According to rev-vdW-DF2, ordered MoSe$_{0.5}$Te$_{1.5}$ in P3m1 (+1.5% (0001) biaxial strain) has an electron band mass of 0.79 mₑ.
At the rev-vdW-DF2 level, the lead titanium oxide PbTiO$_3$ in Amm2 shows an E − E(Pm$\bar{3}$m) of -11.93 meV/atom.
According to MEAM (force field), intermetallic CoCu in P3m1 (-1.5% (0001) biaxial strain) has a strain energy E$_s$ of 5.315 meV/atom and a direction-averaged in-plane stress σ$_{ip}$ (positive for tension) of -5.112 GPa.
When unstrained CdIn2Te4 (I-4) is measured, the band gap is 1.2 eV (295 K, photocurrent spectroscopy). At the PBE level, defect chalcopyrite CdIn$_2$Te$_4$ in I$\bar{4}$ (in the CdGa$_2$Te$_4$ lattice) shows a calculated energy gap of 0.89 eV.
According to SevenNet-l3i5+D3(BJ) (machine-learned potential), the indium aluminum sulfide InAlS$_3$ in Cm has a modulus of rigidity (Hill average) of 26.01 GPa, an E$_{VRH}$ of 68.48 GPa, a Poisson's ratio (Hill) of 0.317, an isotropic aggregate V$_P$ of 5.032 km/s, an aggregate shear-wave velocity V$_S$ of 2.607 km/s and a Θ$_D$ (elastic) of 316.7 K.
At the HSE06@PBE level, the cesium lead zinc bromide Cs$_2$PbZnBr$_6$ in Pmm2 shows a calculated energy gap of 2.43 eV.
At the PBEsol level, GeSi4 in R-3m shows a volume per atom of 20.5 Å³ per atom.
At the PBEsol level, W2MoSi6 in C222 (+0.75% biaxial strain in the (001) plane) shows a softest optical mode frequency at q = 0 (negative if unstable) of 155.4 cm-1.
In experiments on unstrained FePt3 (disordered fcc, Fm-3m), the saturation moment per atom is 1 μB (disordered by cold working, low temperature). At the PBE level, FePt3 in P4/mmm (+2.25% biaxial strain in the (001) plane) shows a magnetic moment of 0.00 μB per atom.
At the rigid-ion Morse (force field) level, ordered Sn$_{0.5}$Ge$_{0.5}$O$_2$ in Pmn2$_1$ (+2% (010) biaxial strain) shows a volume per atom of 10.9 Å³ per atom.
As measured, TiGe (orthorhombic, Pmm2) has a density of 5.86 g/cm³. According to PBE, the titanium germanide TiGe in P6$_3$/mmc has a mass density of 4.611 g/cm³, an average nearest-neighbor distance of 2.533 Å, a lattice parameter along the a axis of 4.448 Å, a cell length c of 5.065 Å and a ⟨d$_{NN}$⟩ (Ti site, 4-fold coordination) of 2.550 Å.
At the rev-vdW-DF2 level, the hafnium sulfide HfS$_2$ in P6$_3$/mmc shows a volume per atom of 21.9 Å³ per atom.
According to r²SCAN+D3(BJ)-ATM, the potassium sulfide K$_2$S$_3$ in Cmc2$_1$ (+1.5% (001) biaxial strain) (remark: without LO-TO splitting) has a maximum zone-center phonon frequency (no LO-TO splitting) of 462 cm-1.
According to PBEsol, ordered SnSe$_{0.2}$Te$_{0.8}$ in I4/mmm has a modulus of rigidity (Hill average) of 28.63 GPa, an E$_{VRH}$ of 71.71 GPa, an elastic stiffness coefficient c$_{11}$ of 84.87 GPa, an elastic stiffness coefficient c$_{12}$ of 55.68 GPa, an elastic stiffness coefficient c$_{13}$ of 4.82 GPa and an elastic stiffness coefficient c$_{33}$ of 134.0 GPa.
Measurements on Si3N4 (Fd-3m) find a density of 3.93 g/cm³ (γ, powder, X-ray density, X-ray diffraction) and a = 7.8 Å (γ, powder, X-ray diffraction). According to LDA, gamma-Si$_3$N$_4$ has a mass density of 4.091 g/cm³, an average nearest-neighbor distance of 1.794 Å, a lattice parameter along the a axis of 7.694 Å and a shortest interatomic distance involving Si of 1.765 Å.
According to SevenNet-l3i5+D3(BJ) (machine-learned potential), the sodium bismuth niobium oxide Na$_2$BiNbO$_6$ in R3 has a softest optical mode frequency at q = 0 (negative if unstable) of 62.64 cm-1.
At the CHGNet 0.3.0+D3(BJ) (machine-learned potential) level, the tin hafnium oxide SnHf$_3$O$_8$ in P3m1 (+1.5% (0001) biaxial strain) shows a strain energy E$_s$ of 2.475 meV/atom and a direction-averaged in-plane stress σ$_{ip}$ (positive for tension) of 0.844 GPa.
According to rVV10, ordered W$_{0.25}$Mo$_{0.75}$O$_3$ in Pm (+1.2% (001) biaxial strain) has a lattice parameter along the a axis of 3.953 Å, a lattice parameter b of 3.776 Å, a cell length c of 13.90 Å, a mass density of 5.310 g/cm³, an average nearest-neighbor distance of 1.787 Å and a minimum first-shell distance around Mo of 1.689 Å.
According to PBEsol, the potassium niobium tungsten oxide KNbWO$_6$ in Imma has a softest optical mode frequency at q = 0 (negative if unstable) of -136.1 cm-1.
At the LDA level, the cesium zinc sulfide Cs$_2$ZnS$_2$ in Ibam shows a mass density of 4.440 g/cm³, an average nearest-neighbor distance of 2.768 Å, a lattice parameter along the a axis of 7.002 Å, a lattice parameter b of 13.54 Å, a cell length c of 6.237 Å and a ⟨d$_{NN}$⟩ (Zn site, 4-fold coordination) of 2.351 Å.
Experiment gives BP (cubic, F-43m) a formation enthalpy of -29 kcal/mol (295 K, from violet phosphorus). At the PBE+D3(BJ) level, wurtzite BP shows an E$_f$ of -0.50 eV/atom.
According to LDA, ordered Si$_{0.5}$Ge$_{0.5}$ in P6$_3$/mmc has a compression modulus of 86 GPa.
At the r2SCAN level, AgSbS$_2$ in R3m (remark: without LO-TO splitting) shows a maximum zone-center phonon frequency (no LO-TO splitting) of 318 cm-1.
According to RPBE+D3, KSrBr3 in P4/mbm has an electron band mass of 0.41 mₑ.